Computed values

At the hybrid DFT (HSE06) level, beta-PbO$_2$ shows a lattice constant a of 4.971 Å and a lattice constant c of 3.346 Å. In experiments on PbO2 (P42/mnm), a = 4.955, c = 3.383 Å (rutile, powder, neutron diffraction).
At the DFT (r2SCAN) level, Cs$_2$CdGe$_3$Se$_8$ (P2$_1$2$_1$2$_1$) shows a lattice constant a of 7.801 Å, a lattice constant b of 13.185 Å and a lattice constant c of 17.975 Å. Measurements on it find a = 7.705, b = 12.682, c = 17.821 Å (293 K, diffraction, on the paper's own axes).
At the rev-vdW-DF2 level, Ba$_2$B$_{10}$O$_{17}$ (P$\bar{1}$) shows a lattice constant a of 6.734 Å, a lattice constant b of 9.851 Å, a lattice constant c of 10.033 Å, a cell angle α of 76.97 degrees, a cell angle β of 83.17 degrees and a cell angle γ of 73.45 degrees.
According to DFT (PBEsol), SiI$_4$ (Pa$\bar{3}$) has a lattice constant a of 11.927 Å. Experiment gives it a = 11.99 Å (cubic, X-ray diffraction).
At the BEEF-vdW level, NaAlGe (P4/nmm) shows a lattice constant a of 4.176 Å and a lattice constant c of 7.446 Å. Experiment gives it a = 4.163, c = 7.415 Å (anti-PbFCl type, single crystal, single-crystal XRD).
At the B3LYP level, Nb$_3$Au (Pm$\bar{3}$n) shows a lattice constant a of 5.271 Å. Measurements on it find a = 5.205 Å (A15).
According to RPBE, cubic KTaO$_3$ has a lattice constant a of 4.055 Å. Measurements on it find a = 3.989 Å (single crystal).
At the vdW-DF2 level, B2 NiGa (Pm$\bar{3}$m) shows a lattice constant a of 3.019 Å. In the lab, it shows a = 2.879 Å (β, CsCl type).
According to vdW-DF2, wurtzite InN (P63mc) has a lattice constant a of 3.652 Å and a lattice constant c of 5.931 Å. In the lab, it shows a = 3.533, c = 5.692 Å.
According to HSE06+D3, Na$_2$Ti$_2$As$_2$O (I4/mmm) has a lattice constant a of 4.000 Å and a lattice constant c of 14.718 Å. In experiments on it, a = 4.07, c = 15.288 Å (anti-K2NiF4 type).
According to SCAN, AgGaTe2 (I-42d) has a lattice constant a of 6.321 Å and a lattice constant c of 12.090 Å. Experiment gives it a = 6.301, c = 11.96 Å (chalcopyrite, 298 K).
According to optB86b-vdW, tetragonal Ta$_5$Si$_3$ has a lattice constant a of 6.532 Å and a lattice constant c of 11.875 Å. Measurements on it find a = 6.516, c = 11.873 Å (α, Cr5B3 type).
According to BLYP, Nd$_2$Zr$_2$O$_7$ (Fd$\bar{3}$m) has a lattice constant a of 10.873 Å. In experiments on Nd2Zr2O7 (Fd-3m), a = 10.648 Å (pyrochlore).
At the BLYP level, L12 LaPd3 (Pm-3m) shows a lattice constant a of 4.331 Å. Experiment gives it a = 4.226 Å (295 K).
According to r2SCAN+D4, Na$_2$W$_2$O$_7$ (Cmce) has a lattice constant a of 7.205 Å, a lattice constant b of 11.816 Å and a lattice constant c of 14.652 Å. In experiments on Na2W2O7 (Cmce), a = 7.216, b = 11.899, c = 14.716 Å (diffraction, on the paper's own axes).
According to DFT (r2SCAN), Li$_2$SiO$_3$ (Cmc2$_1$) has a lattice constant a of 9.359 Å, a lattice constant b of 5.367 Å and a lattice constant c of 4.658 Å. Experiment gives Li2SiO3 (Cmc21) a = 9.394, b = 5.404, c = 4.649 Å (298 K, diffraction, on the paper's own axes).
At the vdW-DF-cx level, cubic perovskite KNiF$_3$ shows a lattice constant a of 3.998 Å. When it is measured, a = 4.01 Å.
At the LAK level, antiferroelectric orthorhombic NaNbO$_3$ (Pbcm) shows a lattice constant a of 5.533 Å, a lattice constant b of 5.643 Å and a lattice constant c of 15.428 Å. Experiment gives it a = 5.506, b = 5.566, c = 15.52 Å (diffraction, on the paper's own axes).
According to HSEsol, B1 BaS has a lattice constant a of 6.345 Å. Experimentally, it has a = 6.363 Å (cubic).
At the PBE0 level, Ba$_2$TbNbO$_6$ (I4/m) shows a lattice constant a of 5.961 Å and a lattice constant c of 8.497 Å. When it is measured, a = 5.984, c = 8.482 Å (diffraction).
At the rev-vdW-DF2 level, NaNO$_2$ (Imm2) shows a lattice constant a of 3.523 Å, a lattice constant b of 5.434 Å and a lattice constant c of 5.547 Å. In experiments on it, a = 3.518, b = 5.382, c = 5.535 Å (120 K, on the paper's own axes).
According to r2SCAN+D4, c-Zr$_3$N$_4$ (I$\bar{4}$3d) has a lattice constant a of 6.757 Å. As measured, it has a = 6.74 Å (powder).
According to DFT (r2SCAN), MnWO4 (P2/c) has a lattice constant a of 4.776 Å, a lattice constant b of 5.747 Å, a lattice constant c of 4.984 Å and a cell angle β of 91.07 degrees. Measurements on it find a = 4.824, b = 5.75, c = 4.99 Å (on the paper's own axes).
At the LAK level, WAl$_4$ (Cm) shows a lattice constant a of 5.254 Å, a lattice constant b of 17.728 Å, a lattice constant c of 5.214 Å and a cell angle β of 99.79 degrees.
At the hybrid DFT (HSE06) level, Heusler Ni$_2$ZrAl shows a lattice constant a of 6.083 Å. In experiments on it, a = 6.12 Å.
According to vdW-DF3-opt2, Zn2GeO4 (R-3) has a lattice constant a of 14.319 Å and a lattice constant c of 9.571 Å. Experiment gives it a = 14.19, c = 9.46 Å (R-3).
At the hybrid DFT (HSE06) level, OsSb2 (Pnnm) shows a lattice constant a of 5.936 Å, a lattice constant b of 6.691 Å and a lattice constant c of 3.210 Å. Experimentally, it has a = 5.912, b = 6.653, c = 3.196 Å (diffraction, on the paper's own axes).
According to MS2, ErSi (Cmcm) has a lattice constant a of 4.204 Å, a lattice constant b of 10.322 Å and a lattice constant c of 3.759 Å. Experimentally, it has a = 4.19, b = 10.35, c = 3.78 Å (diffraction, on the paper's own axes).
At the r2SCANh level, GdIr2 (Fd-3m) shows a lattice constant a of 7.552 Å. In experiments on GdIr2 (Fd-3m), a = 7.55 Å (diffraction).
According to DFT (r2SCAN), orthorhombic PdS2 (Pbca) has a lattice constant a of 5.477 Å, a lattice constant b of 5.566 Å and a lattice constant c of 7.895 Å. Measurements on PdS2 (Pbca) find a = 5.46, b = 5.541, c = 7.531 Å (powder, on the paper's own axes).
According to r2SCAN+D3, C15 YAl$_2$ has a lattice constant a of 7.813 Å. As measured, it has a = 7.857 Å.
According to r2SCAN+D4, CsSnI$_3$ (Pnma) (remark: it relaxed far from the starting structure) has a lattice constant a of 8.838 Å, a lattice constant b of 12.373 Å and a lattice constant c of 8.488 Å. Experiment gives it a = 10.35, b = 4.763, c = 17.684 Å (300 K, X-ray diffraction, on the paper's own axes).